According to r²SCAN+D3(BJ), C8H4N2 (P21/c, No. 14) (at 1 gigapascals) has a volume of 10.2 Å³/atom. Experiment gives C8H4N2 (P21/c) at ambient pressure a volume of 11.77 Å³/atom (293 K, diffraction).
According to r²SCAN+rVV10, ordered WPbS2.5Se1.5 (P3m1, No. 156) has a volume of 22.3 Å³/atom.
According to PET-OMAD-S (machine-learned potential), AlGaV2O8 (P-1) has a volume of 9.5 Å³/atom.
At the GGA-PBEsol level, Sn2Al4FeSc2 (I4/mmm, No. 139) shows a volume of 18.5 Å³/atom.
According to HISS+SOC, Sn4TiZr4Sc (P4/m, No. 83) has a volume of 22.1 Å³/atom.
At the vdW-DF-C09 level, Zn2AuCuY4 (Pmm2, No. 25) shows a volume of 21.1 Å³/atom.
At the OFR2 level, Ni2Pd5Fe2Si (P4/mmm, No. 123) shows a volume of 13.1 Å³/atom.
At the r²SCAN level, Cr2Co3 (I4/mmm) (remark: doubtful) shows a volume of 10.7 Å³/atom.
According to GGA-PBEsol, Zn2Mg (C2/c, No. 15) ((001) biaxial strain, ε = +1.5%) has a volume of 16.3 Å³/atom. Experimentally, unstrained Zn2Mg (P63/mmc) has a volume of 16.23 Å³/atom (diffraction).
According to r²SCAN-L, GaTi3C (Pm-3m, No. 221) ((001) biaxial strain, ε = -3%) has a volume of 13.6 Å³/atom.
According to GFN1-xTB (tight binding), Nb (Fd-3m, No. 227) has a volume of 21.0 Å³/atom. Experiment gives Nb (Im-3m) a volume of 18.56 Å³/atom (diffraction).
According to PBE0, InLi2AsI6 (R-3, No. 148) has a volume of 37.2 Å³/atom.
According to r²SCAN+D3(BJ), In2Bi2Sb2Te9 (C2/m, No. 12) has a volume of 33.1 Å³/atom.
At the GGA-PBEsol level, Ga2Co3Ge (Cmmm, No. 65) (ferromagnetic) shows a volume of 11.6 Å³/atom.
At the r²SCAN level, W2Sc2BC2 (P1, No. 1) shows a volume of 13.4 Å³/atom.
According to GGA-PBEsol, hcp Ni has a volume of 10.4 Å³/atom. In experiments on Ni (Fm-3m), the volume is 10.94 Å³/atom (293 K, diffraction).
At the GGA-PBEsol level, ordered In0.25Al0.75P0.75Sb0.25 (Pmm2, No. 25) shows a volume of 23.6 Å³/atom.
At the GGA-PBEsol level, La2CuIrAs2O2 (P-4m2) shows a volume of 17.7 Å³/atom.
At the MACE-MPA-0 (machine-learned potential) level, Co3Mn2Pd2Ni (P-4m2) shows a volume of 12.8 Å³/atom.
According to CHGNet 0.3.0 (machine-learned potential), NiFe3O6 (Cmmm) (remark: not the ground state) has a volume of 10.9 Å³/atom.
At the GGA-PBEsol level, Lu9Al3O2 (P-3m1) shows a volume of 20.5 Å³/atom.
At the EAM (force field) level, Cu8W (I4/mmm, No. 139) (remark: doubtful: it relaxed to a cell whose proportions differ from the given one's by over 8%) shows a volume of 13.1 Å³/atom.
According to SevenNet-l3i5 (machine-learned potential), TaCo6Ti5 (Cmmm) (at 20 GPa) (remark: doubtful: it relaxed to a cell whose proportions differ from the given one's by over 8%) has a volume of 12.2 Å³/atom.
At the MACE-MPA-0 (machine-learned potential) level, CePt2Zn3 (P6/mmm) (-1% biaxial strain in the (0001) plane) shows a volume of 17.6 Å³/atom.
According to r²SCAN, GeS2 (I-42d, No. 122) ((100) biaxial strain, ε = -1%) has a volume of 23.9 Å³/atom. In the lab, unstrained GeS2 (I-42d) shows a volume of 22.88 Å³/atom (diffraction).
At the r²SCAN+D4 level, BSe (Fmm2, No. 42) shows a volume of 16.5 Å³/atom.
According to r²SCAN, Ir3Co (Pm-3m, No. 221) ((001) biaxial strain, ε = +1.2%) has a volume of 13.5 Å³/atom.
According to OFR2, YNa2AsO4 (P2/m, No. 10) has a volume of 12.8 Å³/atom.
According to GGA-PBEsol, Al3Ga3InSb7 (R3m, No. 160) has a volume of 29.8 Å³/atom.
According to MS0, BiGaO3 (R-3c) has a volume of 11.7 Å³/atom.
According to r²SCAN, Zn3PbSe3Te (Imm2, No. 44) has a volume of 26.9 Å³/atom.
At the GGA-PBEsol level, Al4Ni3Co (P4/mmm, No. 123) shows a volume of 11.6 Å³/atom.